Calculated properties

When niobium phosphide (NbP) (space group I41md) is calculated with DFT (PBEsol), the G_Hill is 110.6 GPa, the Hill-averaged Young's modulus is 280.8 GPa, the elastic modulus C11 is 346.6 GPa, the elastic modulus C12 is 169.4 GPa, the elastic modulus C13 is 137.3 GPa and the elastic modulus C33 is 268.8 GPa. Measurements on NbP (I41md) find a C11 of 350 GPa (tetragonal non-centrosymmetric, single crystal, 77 K, ultrasound pulse-echo) and a C33 of 280 GPa (tetragonal, 1.8 K, ultrasound pulse-echo with density).
We ran PET-OMAD-S (machine-learned potential) on Ga3P2Sb (space group P3m1) (lattice parameters set to In3P2Sb values) and found that its G_Hill is 27.40 GPa, its Hill-averaged Young's modulus is 56.23 GPa, its elastic modulus C11 is 54.97 GPa, its elastic modulus C12 is 3.61 GPa, its elastic modulus C13 is -0.63 GPa and its elastic modulus C33 is 63.42 GPa.
When SiGe (space group P3m1) is calculated with DFT (PBE), the G_Hill is 54.80 GPa, the Hill-averaged Young's modulus is 132.2 GPa, the elastic modulus C11 is 155.2 GPa, the elastic modulus C12 is 41.33 GPa and the elastic modulus C13 is 27.63 GPa.
When CuTaO3 (space group R-3c) is calculated with MACE-MPA-0+D3(BJ) (machine-learned potential), the G_Hill is 69.66 GPa, the Hill-averaged Young's modulus is 188.7 GPa, the Γ-point frequency of the computational cell's topmost phonon branch is 830.4 cm^-1, the Hill-averaged Poisson ratio is 0.354, the polycrystalline P-wave velocity is 5.961 km/s and the shear sound speed (polycrystalline) is 2.832 km/s.
We ran AM05 on TiSF2 (space group P4/mmm) (lattice parameters set to HfSF2 values) and found that its G_Hill is 40.95 GPa, its Hill-averaged Young's modulus is 95.15 GPa, its elastic modulus C11 is 119.7 GPa, its elastic modulus C12 is 0.39 GPa and its elastic modulus C13 is 6.75 GPa.
When Cd5HgTe6 (space group P3m1) is calculated with Stillinger-Weber (force field), the G_Hill is 18.92 GPa, the Hill-averaged Young's modulus is 49.44 GPa, the elastic modulus C11 is 70.01 GPa, the elastic modulus C12 is 30.13 GPa, the elastic modulus C13 is 27.61 GPa and the elastic modulus C33 is 72.44 GPa.
We ran PET-OMat-S (machine-learned potential) on CdZnTe2 (space group P3m1) and found that its G_Hill is 16.55 GPa, its Hill-averaged Young's modulus is 43.25 GPa, its elastic modulus C11 is 58.84 GPa, its elastic modulus C12 is 28.91 GPa, its elastic modulus C13 is 21.22 GPa and its elastic modulus C33 is 75.87 GPa.
We ran DFT (PBEsol) on InAlPSb (space group P-4m2) and found that its G_Hill is 29.56 GPa, its Hill-averaged Young's modulus is 76.15 GPa, its elastic modulus C11 is 107.3 GPa, its elastic modulus C12 is 27.42 GPa, its elastic modulus C13 is 45.94 GPa and its elastic modulus C33 is 85.43 GPa.